Computed values

Within HSE06 hybrid DFT, low-temperature 2H-barium manganese trioxide is found to have a largest atom-resolved magnetic moment of 2.55 μ_B, a saturation magnetization of 0.00 T and a lowest energy among non-FM spin configurations, referenced to FM of -107 meV per magnetic atom. In the lab, it shows an ordered moment of 1.31 μB (for Mn, at 1.7 K, by neutron diffraction, on a powder). MgCoGa2 (I4/mmm, no. 139) was studied in r²SCAN+rVV10 (remark: the magnetic order is undecided), where its largest atom-resolved magnetic moment equals 0.52 μ_B, its saturation magnetization equals 0.00 T, its magnitude of the spin polarisation P at the Fermi energy equals 0.00 % and its lowest energy among non-FM spin configurations, referenced to FM equals -2 meV per magnetic atom. WBO4 (I41/amd, no. 141) was studied in r2SCAN meta-GGA, where its largest atom-resolved magnetic moment equals 0.43 μ_B, its saturation magnetization equals 0.00 T and its lowest energy among non-FM spin configurations, referenced to FM equals -84 meV per magnetic atom. Within r²SCAN+U, MnAlNbO5 (P-1) is found to have a largest atom-resolved magnetic moment of 4.16 μ_B, a saturation magnetization of 0.00 T and a lowest energy among non-FM spin configurations, referenced to FM of -1 meV per magnetic atom. CoBe8Ga (R-3m, no. 166) was studied in r2SCAN meta-GGA (remark: the magnetic order is undecided), where its largest atom-resolved magnetic moment equals 0.69 μ_B, its saturation magnetization equals 0.08 T, its magnitude of the spin polarisation P at the Fermi energy equals 26 % and its lowest energy among non-FM spin configurations, referenced to FM equals 2 meV per magnetic atom. Within r²SCAN+U, CuO (P2/m) is found to have a largest atom-resolved magnetic moment of 0.65 μ_B, a saturation magnetization of 0.00 T and a lowest energy among non-FM spin configurations, referenced to FM of -52 meV per magnetic atom. Experiment gives CuO (C2/c) an ordered moment of 0.65 μB (for Cu). K3CoO4 (Fmm2, no. 42) was studied in r²SCAN+U, where its largest atom-resolved magnetic moment equals 2.38 μ_B, its saturation magnetization equals 0.00 T and its lowest energy among non-FM spin configurations, referenced to FM equals -1 meV per magnetic atom. Within r2SCAN meta-GGA, Mn7CoBi4Sb4 (C2/m, no. 12) is found to have a largest atom-resolved magnetic moment of 4.01 μ_B, a saturation magnetization of 0.91 T, a magnitude of the spin polarisation P at the Fermi energy of 19 % and a lowest energy among non-FM spin configurations, referenced to FM of 53 meV per magnetic atom. Ba7Ca2Mn5O20 (C2, no. 5) was studied in r²SCAN+U, where its largest atom-resolved magnetic moment equals 2.56 μ_B, its saturation magnetization equals 0.00 T and its lowest energy among non-FM spin configurations, referenced to FM equals -12 meV per magnetic atom. Within r2SCAN meta-GGA, CrMnSi4 (Cmmm, no. 65) is found to have a largest atom-resolved magnetic moment of 1.17 μ_B, a saturation magnetization of 0.00 T, a magnitude of the spin polarisation P at the Fermi energy of 0.00 % and a lowest energy among non-FM spin configurations, referenced to FM of -11 meV per magnetic atom. Within r²SCAN+U, Nb6V3O11 (P-3m1) is found to have a largest atom-resolved magnetic moment of 2.14 μ_B, a saturation magnetization of 0.00 T and a lowest energy among non-FM spin configurations, referenced to FM of -149 meV per magnetic atom. Ti2TaGaH (P4/mmm, no. 123) was studied in r2SCAN meta-GGA (remark: the magnetic order is undecided), where its largest atom-resolved magnetic moment equals 0.15 μ_B, its saturation magnetization equals 0.11 T, its magnitude of the spin polarisation P at the Fermi energy equals 23 % and its lowest energy among non-FM spin configurations, referenced to FM equals 4 meV per magnetic atom.